First-principles data

VReAs (space group P4/nmm) | r2SCAN | V/N: 15.6 Å3/atom
La3In2Ga (space group P-3m1), -0.75% uniaxial strain along [11-20] | HSE06 | V/N: 29.5 Å3/atom
Ba3In2O6 (space group I4/mmm), +1% isotropic strain within the (110) plane | PBEsol | V/N: 17.3 Å3/atom; vs expt.: unstrained Ba3In2O6 (I4/mmm): volume = 17.29 Å³/atom (diffraction)
ordered GaAs0.5Sb0.5 (space group P-4m2) | PBEsol | V/N: 25.6 Å3/atom